First-principles data

Al2O3: α-Al2O3 with 1 C, 1 Mg and 2 H added, and 2 Al removed, in charge state +2, structure dee7e5 by our DFT code (PBEsol) -> energy from the start -0.36 eV
GaAs with 40% GaP, doped with 10^19.05 cm⁻³ Be, grown at 850 °C with anion share 0.7 by VASP (PBEsol) (remark: in holes, at the solubility limit) -> log10 of the doping limit per cm³ 20.57
GeMgNaSe3 [P-31m] by r2SCAN+rVV10 -> net magnetic moment 0.00 μB/atom
BeAl2O4 [Pnma] by DFT-r2SCAN -> density 3.71 g/cm³, energy above competing phases -19 meV/atom, cohesive energy 6.42 eV/atom; vs lab value: density 3.73 g/cm³ (chrysoberyl, from specific gravity)
C15 uranium dialuminide by DFT-PBEsol -> energy to lift an f electron into the empty bands, in the Hubbard-I limit 2.6 eV
Sc3CO2 [I4/mmm] by DFT-r2SCAN -> density 4.27 g/cm³, energy above competing phases 22 meV/atom, cohesive energy 6.72 eV/atom, states at Fermi level 0.27 per eV per atom
Ca26MgO27 [Fm-3m], temperature: 300, doping: 20 by DFT-r2SCAN -> complexity factor with 10²⁰ holes per cm³ at 300 K 3.8, peak power factor with holes at 300 K for 10 fs 20.3 μW/(cm K²), peak power factor with holes at 300 K for 10 fs along the best axis 20.3 μW/(cm K²), ratio of the best axis's peak power factor with holes at 300 K to the worst axis's at that doping 1.0
NiScSn [Pnma], (101)-oriented surface by RPBE -> adsorption energy of H by RPBE -0.65 eV, adsorption energy of CH3 by RPBE 0.29 eV, adsorption energy of H less that of CH3 by RPBE -0.94 eV
AlIn3Sb4 subjected to a strain of −1.3% by DFT-PBEsol -> energy above the binaries 4.7 meV per atom
1 µm of InP, doped to 1e15 cm⁻³ by diode avalanche simulation with ionisation coefficients from HSE06-matched PBE bands and PBE phonons -> breakdown voltage 46.4 V
O3Rb2Sn2 [P21] by r2SCAN+rVV10 -> volume 24.3 Å³/atom; vs lab value: O3Rb2Sn2 (R-3m): volume 23.07 Å³/atom (diffraction)
Cs2Se3Si [C2/m], As_Se defect by the study of a defect (r2SCAN+rVV10, against HSE06's band edges) -> defect's formation energy in mid-gap, under the growth that favours it 0.56 eV